Calculated properties

At the PBEsol level, ordered Mg0.25Zn0.75O (space group #156) (at 9 GPa) shows an average volume per atom of 11.2 A^3/atom.
At the PET-OMat-S (machine-learned potential) level, rocksalt cadmium(II) telluride shows an average volume per atom of 28.9 A^3/atom. In the lab, CdTe (F-43m) shows a volume of 34.01 Å³/atom (diffraction).
According to PBEsol, MnPtNiIn (space group #216) has an average volume per atom of 14.7 A^3/atom.
At the PET-MAD-S 1.6+D3(BJ) (machine-learned potential) level, orthorhombic lanthanum orthotantalate shows an average volume per atom of 13.5 A^3/atom. Experiment gives it a volume of 13.72 Å³/atom (diffraction).